SevenNet-0 (machine-learned potential) gives hexagonal TiPdGe in P$\bar{6}$2m (+3.6% biaxial strain in (0001), no Poisson relaxation) a strain energy of 33.40 meV per atom and an average in-plane normal stress (+ tensile, − compressive) of 8.751 GPa.
DFT (PBEsol) predicts that trigonal Ga$_{3}$AlAs$_{2}$Sb$_{2}$ in P3m1 has a volume of 25.6 Å³ per atom.
DFT (PBEsol) predicts that tetragonal Mg$_{2}$Pd in I4/mmm has a calculated energy band gap of 0.00 eV.
DFT (r2SCAN) gives orthorhombic BaPdZn$_{2}$Ga in Imm2 (at p = 2 GPa) a lowest optical phonon frequency at Γ (imaginary shown as negative) of 40.48 cm^-1.
DFT (PBEsol) predicts that tetragonal Na$_{2}$MgTiSe$_{4}$ in I$\bar{4}$ (at p = 1 GPa) (remark: doubtful: it relaxed to a cell whose proportions differ from the given one's by over 8%) has a volume of 26.8 Å³ per atom.
hybrid DFT (HSE06) predicts that monoclinic In$_{5}$Sb$_{3}$As$_{2}$ in C2 has a calculated direct band gap of 0.268 eV. As measured, InAs0.4Sb0.6 (alloy, F-43m) has an optical gap of 0.1 eV (298 K, approximate composition of gap minimum; may be raised by Moss-Burstein shift, optical absorption).
PBEsol+D3(BJ) predicts that AgGaSe2 in P-4m2 has a volume of 23.7 Å³ per atom. Experiment gives AgGaSe2 (I-42d) a volume of 24.42 Å³/atom (diffraction).
hybrid DFT (HSE06) gives orthorhombic Sn$_{2}$F$_{3}$Br in Cmcm (with the lattice vectors of Sn$_{2}$F$_{3}$I) a calculated direct band gap of 3.849 eV.
BEEF-vdW predicts that hexagonal gallium mononitride has a volume of 11.9 Å³ per atom. In experiments on GaN (P63mc), the volume is 11.52 Å³/atom (diffraction).
hybrid DFT (HSE06) predicts that cubic Ba$_{3}$Ca in Fm$\bar{3}$m has a calculated energy band gap of 0.00 eV.
DFT (r2SCAN) predicts that Hf4ZnInN2 in P-6m2 has a mass density of 11.88 g/cc, an avg. NN distance r$_{NN}$ of 2.423 Å, a cell parameter a of 3.234 Å, a lattice constant c of 14.24 Å and an average distance from the Hf site to its 3 nearest neighbors of 2.240 Å.
DFT (LDA) gives tetragonal VMnAl in I4mm (remark: without LO-TO splitting) an ω$_{max}$(Γ) of 426 cm^-1.
rMS-RPBEl predicts that rhombohedral CuIn$_{4}$P$_{4}$Se in R3m has a calculated energy band gap of 0.00 eV.
DFT (PBEsol) gives rhombohedral LuAgSeTe in R$\bar{3}$m a volume of 25.3 Å³ per atom.
vdW-DF gives Al2S3 in C2/m a lowest optical phonon frequency at Γ (imaginary shown as negative) of 59.75 cm^-1.
HSE06+D3(BJ) predicts that orthorhombic TeSe$_{3}$O$_{8}$ in Ama2 has a lowest optical phonon frequency at Γ (imaginary shown as negative) of 27.42 cm^-1.
PET-OMAD-S (machine-learned potential) predicts that L12 TiRh$_{3}$ (+3% strain applied along the [001] axis) has a strain energy of 8.992 meV per atom and a σ$_{uniaxial}$ (tensile > 0) of 7.014 GPa.
DFT (PBEsol) predicts that monoclinic Sr$_{2}$TaNbO$_{7}$ in Cm has a VRH shear modulus G of 24.63 GPa, a Young's modulus (Voigt–Reuss–Hill average) of 67.47 GPa, a highest zone-center phonon frequency of the computed cell of 863.3 cm^-1, an enthalpy of mixing ΔH$_{mix}$ from the C2/m end members Sr$_{2}$Nb$_{2}$O$_{7}$ and Sr$_{2}$Ta$_{2}$O$_{7}$ of 0.094 meV per atom, a Poisson's ratio (Hill) of 0.370 and an aggregate compressional wave velocity V$_{P}$ of 4.976 km/s.
DFT (PBEsol) gives tetragonal GdSnAl$_{3}$ in I4mm a magnetic moment of 1.39 Bohr magnetons per atom.
rev-vdW-DF2 predicts that tetragonal HfTiMoPt in I4/mmm has an E$_{form}$ of -0.64 eV/atom.
B3PW91 gives trigonal SrMg$_{2}$AsBi in P3m1 (with the lattice vectors of CaMg$_{2}$AsBi) a calculated energy band gap of 1.72 eV.
PET-MAD-S 1.6 (machine-learned potential) gives orthorhombic PtPd$_{2}$Ga in Fmmm a volume of 14.9 Å³ per atom.
DFT (PBEsol) predicts that Sr3Ca3PbS8 in R-3m has a calculated energy band gap of 0.28 eV.
MGGAC predicts that tetragonal Cs$_{2}$Li$_{2}$SSe in P4mm has a directionally averaged hole effective mass (harmonic mean) of 1.221 m_0.